Formula	Symmetry	System	Theory	Cell volume per atom [Å^3/atom]	expt.
β-cristobalite silicon dioxide	I-42d	-	DFT-PBEsol	15.3	SiO2 (P3221): volume 12.56 Å³/atom (298 K, diffraction)
sodium zinc germanide (Na2ZnGe)	F-43m	-	DFT-PBEsol	19.0	Na2ZnGe (Cmcm): volume 23.45 Å³/atom (167 K, diffraction)
NbFeSb	F-43m	at 6 GPa	DFT-PBEsol	16.5	-
Mg2AgAu	P4/mmm	-	TPSS	17.9	-
Ga2PAs	R-3m	-	DFT (LDA)	17.2	-
ordered W0.5Mo0.5Ge2	P4/mmm	-	DFT-r2SCAN	15.0	-
GaBAs2	P-4m2	-2% biaxial strain in the (001) plane	MS2	17.2	-
LiCu2 intermetallic	P6/mmm	-	PET-OMat-S (machine-learned potential)	12.7	-
rocksalt scandium mononitride	-	-3.6% biaxial strain in the (001) plane	CHGNet 0.3.0 (machine-learned potential)	11.1	unstrained ScN (Fm-3m): volume 10.94 Å³/atom (diffraction)
fluorite-type cobalt disilicide	Fm-3m	-	MACE-MPA-0 (machine-learned potential)	13.0	volume 12.87 Å³/atom (diffraction)
ordered Ga0.5Al0.5Sb	P-4m2	+2.4% biaxial strain in the (001) plane	DFT-r2SCAN	30.0	-
SrRh2	Fd-3m	-	DFT-PBEsol	18.5	-
B2 cobalt aluminide	Pm-3m	at 12 GPa	EAM (force field)	10.2	-
calcite-type scandium borate	-	-	vdW-DF-cx	10.0	volume 9.93 Å³/atom (diffraction)
Al3PSb2	I-4m2	-	PET-MAD-S 1.6+D3(BJ) (machine-learned potential)	25.9	-
ScYAlN3	P3m1	-	r2SCAN+rVV10	11.4	-
B2 ScAg	-	at 5 GPa	DFT-r2SCAN	18.9	ScAg (Pm-3m) at ambient pressure: volume 19.86 Å³/atom (diffraction)
potassium gold phosphide (K2AuP)	Cmcm	-	DFT-PBEsol	27.3	volume 27.90 Å³/atom (diffraction)
LiC	Immm	-0.8% biaxial strain in the (001) plane	DFT-PBEsol	11.2	unstrained LiC (Immm): volume 11.99 Å³/atom (diffraction)
HfZr2NbN4	I-4m2	-	DFT-PBEsol	11.4	-
zincblende zinc(II) oxide	-	+2.4% uniaxial strain along [110]	Tersoff (force field)	11.8	unstrained ZnO (P63mc): volume 11.80 Å³/atom (diffraction)
ordered Sc0.5Ga0.5N	P3m1	+3% biaxial strain in the (0001) plane	DFT-PBEsol	12.9	-
ordered Sc0.5Al0.5N	R-3m	-2.4% biaxial strain in the (0001) plane	SevenNet-l3i5 (machine-learned potential)	9.6	-
hcp Hf	P63/mmc	at 4 GPa	DFT-PBEsol	20.9	Hf (P63/mmc) at ambient pressure: volume 22.35 Å³/atom (diffraction)